[r²SCAN] LuRuSn [P4/nmm], cell parameters taken from LaRuSn: theoretical energy gap = 0.00 eV
[GGA-PBEsol] Al8P4As3Sb [P3m1], -1.5% [11-20] uniaxial strain: lowest optical-branch frequency at the BZ center (negative for an imaginary mode) = 32.46 1/cm
[GGA-PBEsol] Sr2CaSbCl3 [P4/mmm]: θ_D from elastic constants = 256.2 K
[MACE-MPA-0 (machine-learned potential)] SrLaIr [Cmcm]: lowest optical-branch frequency at the BZ center (negative for an imaginary mode) = 24.64 1/cm
[r²SCAN+SOC] BaPdZn2 [R-3m], +2.4% biaxial strain in the (0001) plane: average volume per atom = 24.9 A^3/atom
[GGA-PBEsol] W7Ru [C2/m]: formation energy per atom = 0.08 eV atom⁻¹
[SOGGA] AgMg2Ga [R3m]: average v_F = 8.501 10⁵ m/s
[PET-OMat-S (machine-learned potential)] Ge3C [R-3m]: C44 = 40.82 GPa, Poisson's ratio (Hill) = 0.235, longitudinal wave speed c_L in a polycrystal = 4.913 km s⁻¹, transverse sound velocity v_t of the polycrystalline aggregate = 2.891 km s⁻¹, θ_D from elastic constants = 363.9 K
[HSE12s] zinc-blende BeS [F-43m], -2% uniaxial strain along [110]: theoretical lowest direct band-gap energy E_dir = 6.703 eV
[r²SCAN] NbCr2 [I41/amd]: average volume per atom = 13.8 A^3/atom; vs experimental value: NbCr2 (Fd-3m): volume 14.13 Å³/atom (diffraction)
[r²SCAN+rVV10] α-SnS, at 4.5 GPa: theoretical lowest direct band-gap energy E_dir = 0.786 eV; vs experimental value: SnS (alpha-SnS, orthorhombic Pnma) at ambient pressure: smallest direct gap 1.3 eV (single crystal, 300 K, spectroscopic ellipsometry)
[GGA-PBEsol] SnGe3Si6 [Imm2], (100) biaxial strain, ε = -1.5%: average volume per atom = 21.6 A^3/atom